Calculated properties

HSE06 with spin-orbit coupling predicts that Be4CdTe5 in I-4 has a bandgap calculated using HSE06 with SOC of 2.43 eV, a spin-orbit split-off energy ΔSO (HSE06) of 0.997 eV, a VBM spin splitting (HSE06) of 0.000 meV, a linear spin-splitting coefficient at the valence band maximum (HSE06) of 0.14 eV Å, a relative weight of the Rashba component in the HSE06 valence-band-edge spin texture of 0.00 % and a uniaxial share of the spin texture around the valence band maximum, calculated with HSE06 of 53 %.
r2SCAN+rVV10 gives a (110) slab of ordered GaSb0.75As0.25 in I-42m a surface energy per unit area of 0.71 J/m².
a search for surface states (r2SCAN, from the crystal's gap and with no slab) predicts that CuGeAsS in R3m (remark: with no slab calculated) has a surface band gap (semilocal DFT) of 0.00 eV.
the study of adsorption in HSE06 (starting from r2SCAN+D4's structures) gives a (10-14) slab of BiAgS2 in R-3m an E_ads of CO (HSE06) of -0.20 eV.
r2SCAN+rVV10 predicts that Zr3Ba2S8 in C2/m has a heat of formation of -1.94 eV atom⁻¹.
DFT-r2SCAN predicts that the (0001) surface of Sc2AlB6 in P6/mmm has a surface energy per unit area of 1.76 J/m².
r2SCAN+rVV10 gives a (103) slab of GdCa2O3 in Immm a surface energy per unit area of 0.82 J/m².
DFT-r2SCAN gives CuGeAsSe in R3m a heat of formation of -0.20 eV atom⁻¹.
DFT-r2SCAN predicts that hexagonal SnMn3 in P6_3/mmc has a heat of formation of -0.04 eV atom⁻¹.
DFT-r2SCAN predicts that Sc2Ba2O5 in Pbam has a crystal density of 5.24 g/cm^3, an energy relative to competing phases of 18 meV/atom and an E_coh per atom of 6.35 eV atom⁻¹.
r2SCAN+rVV10, averaged at 300 K predicts that β-AlNaO2 has an avg. mh* of 4.74 m_e.
DFT-r2SCAN predicts that ZnIrZr in Cmcm has a crystal density of 11.33 g/cm^3, an energy relative to competing phases of -118 meV/atom, an E_coh per atom of 5.57 eV atom⁻¹ and a density of states at the Fermi energy of 0.37 per eV per atom.
HSEsol predicts that Hg4SrCs7Ge4Te16 in P1 has an atomic volume of 35.8 Å³ per atom.
DFT-r2SCAN gives Al2MgSiN4 in I-42m an electron effective mass of 0.40 m_e.
DFT-r2SCAN gives W2ScAuO8 in P2/c a compression modulus of 149 GPa.
DFT-r2SCAN gives In5Mg3 in I4/mmm a modulus of rigidity (G) of 16 GPa and a Young's modulus E of 42 GPa.
DFT-HSE06 predicts that WTiZnBa3O9 in P6_3mc has a heat of formation of -2.74 eV atom⁻¹.
r2SCAN+rVV10 gives InPtSr in Pnma an elongation of the equilibrium crystal habit of 1.03, an equilibrium morphology flatness of 1.1, an area fraction of the dominant facet family in the Wulff shape of 33 %, a weighted surface energy of the Wulff shape of 0.943 J/m², an E_form (5 nm NP) of -0.686 eV atom⁻¹ and a particle sphericity from the Wulff construction of 0.95.
DFT-r2SCAN gives BiMg3Sb in P3m1 a crystal density of 4.98 g/cm^3, an energy relative to competing phases of 17 meV/atom and an E_coh per atom of 2.39 eV atom⁻¹.
the study of a defect in DD-RSH-CAM (with r2SCAN+rVV10's lattice and size correction) gives the F interstitial in AlS in R3m a DD-RSH-CAM donor transition level below the conduction band minimum of 0.47 eV, an acceptor charge transition level (CTL) of the defect above EV in DD-RSH-CAM of 2.23 eV and a DD-RSH-CAM depth of the defect's deepest level from the nearer band edge of 0.47 eV.
DFT-r2SCAN predicts that Pt7MnSb2 in I4/mmm has a minimum swap energy ΔE_swap over pairs of unlike atoms of 1.16 eV.
DFT-r2SCAN predicts that monoclinic Lu2O3 in C2/m has an elongation of the equilibrium crystal habit of 1.003, an equilibrium morphology flatness of 1.33, an area fraction of the dominant facet family in the Wulff shape of 28 %, a weighted surface energy of the Wulff shape of 1.20 J/m², an E_form (5 nm NP) of -3.686 eV atom⁻¹ and a particle sphericity from the Wulff construction of 0.88.
DFT-r2SCAN gives the (112) surface of MgCoAl4 in Cmcm a work function of 4.08 eV.
r2SCAN+rVV10 predicts that a (100) slab of CuGe2P3 in Cc (remark: may be polar) has a surface energy per unit area of 1.13 J/m².
DFT-r2SCAN gives CuZr4Si in P4/mcc (remark: the magnetic order is undecided) a maximum on-site magnetic moment of 0.07 Bohr magnetons, a volume magnetization μ0M of 0.07 T, an unsigned degree of spin polarisation at EF of 17 % and a ferromagnetic stabilization energy relative to the lowest competing magnetic order of 1 meV per magnetic atom.
DFT-r2SCAN gives B2 ScIr in Pm-3m a heat of formation of -1.12 eV atom⁻¹. As measured, ScIr (Pm-3m) has a formation enthalpy of -179.4 kJ/mol (powder, direct synthesis calorimetry).
derived from HSE06, and from the study of doping limits (r2SCAN, against HSE06's band edges) gives cubic pyrochlore Ta2Ca2O7 a doping-limit window width of 2.80 eV.
DFT (LDA) gives ZrNb5C4 in C2/m an atomic volume of 13.0 Å³ per atom.
DFT-HSE06 predicts that Ca14CdZnO16 in P4/mmm has a magnetic moment of 0.00 Bohr magnetons per atom.
r2SCAN+U gives MnBa3O5 in I4/mcm a crystal density of 5.83 g/cm^3 and an energy relative to competing phases of 52 meV/atom.
NEVPT2 gives Zn2Hg3TeSe4 in Imm2 a Co²⁺ ⁴T_1(F) absorption band energy of 0.697 eV and an E(⁴T_1(P)) of Co²⁺ of 2.27 eV.
r2SCAN+rVV10 predicts that stannite CdCu2GeSe4 in I-42m has an atomic volume of 22.8 Å³ per atom.